RS-DDH gives ordered Ge0.5Si2.5N4 (#216) (+1.6% axial strain in the [111] direction) a calculated bandgap of 5.01 eV. optB86b-vdW gives strontium hafnate (SrHfO3) (#63) (+3% (010) biaxial strain, out-of-plane dimension fixed) a calculated bandgap of 3.78 eV. Experiment gives unstrained SrHfO3 (cubic perovskite, Pm-3m) a band gap of 6.1 eV. DFT (LDA) gives ScPd5Sb (#123) (using the ScPd5As cell parameters) a calculated bandgap of 0.00 eV. DFT-HSE06 predicts that RuCo8 (I4/mmm) (remark: doubtful: the cell isn't fully relaxed) has a calculated bandgap of 0.00 eV. revPBE0 gives rock-salt BaTe (Fm-3m) a calculated bandgap of 3.08 eV. DFT-PBEsol predicts that SrBrCl (P4/mmm) (2 + 2 superlattice) has a calculated bandgap of 4.08 eV. DFT-HSE06 predicts that Pb5S4Te (R-3m) (+1% biaxial strain in the (11-20) plane) has a calculated bandgap of 0.85 eV. DFT-r2SCAN gives BaIrPdO6 (P312) (-0.8% biaxial strain in the (0001) plane) a calculated bandgap of 0.37 eV. evGW0@r2SCAN predicts that zinc-blende beryllium selenide has a calculated bandgap of 4.11 eV. Measurements on BeSe (F-43m) find a band gap of 4.2 eV. DFT-HSE06 predicts that magnesium telluride (MgTe) (#216) (+2% axial strain in the [110] direction) has a calculated bandgap of 3.17 eV. As measured, unstrained MgTe (zincblende, F-43m) has a band gap of 3.4 eV (direct, low temperature). HSEsol predicts that TiNb4 (#12) has a calculated bandgap of 0.00 eV. DFT (LDA) gives Ba2Sb2O7 (#74) a calculated bandgap of 1.23 eV. TM predicts that LaGa2Al4 (Cmmm) has a calculated bandgap of 0.00 eV. TASK gives ordered AgTe0.25S1.75 (#1) a calculated bandgap of 2.03 eV. DFT (LDA) gives ZrZnGa2 (#123) (pressure: 1.5 GPa) a calculated bandgap of 0.00 eV. DFT-HSE06 predicts that KBC (P-6m2) has a calculated bandgap of 0.68 eV. r2SCAN0+SOC predicts that Ba4SeS2Te (#47) (+1.5% axial strain in the [001] direction) has a calculated bandgap of 3.33 eV. MVS gives CsIrTe2 (R-3m) (+0.75% uniaxial strain along [0001]) a calculated bandgap of 1.68 eV. GW (G0W0 from HSE06) predicts that ordered Ga0.5Al0.5N (#59) (under biaxial strain of -2% in the (100) plane) has a calculated bandgap of 4.15 eV. DD-r2SCANH predicts that Sr2MnSnO6 (#87) (under biaxial strain of +1.2% in the (001) plane) has a calculated bandgap of 2.10 eV. DFT-r2SCAN gives Ca2Mg3Ga (#166) a calculated bandgap of 0.00 eV. DFT-PBEsol predicts that HgZn3S3Te (#160) (+1.6% axial strain in the [1-100] direction) has a calculated bandgap of 0.00 eV. HSE06@PBE gives fluorite-type strontium chloride (under biaxial strain of -3% in the (001) plane) a calculated bandgap of 6.61 eV. As measured, unstrained SrCl2 (Fm-3m) has a band gap of 7.5 eV (Cl K and L2). DFT-HSE06 gives ZrTi2N3 (#129) a calculated bandgap of 0.00 eV.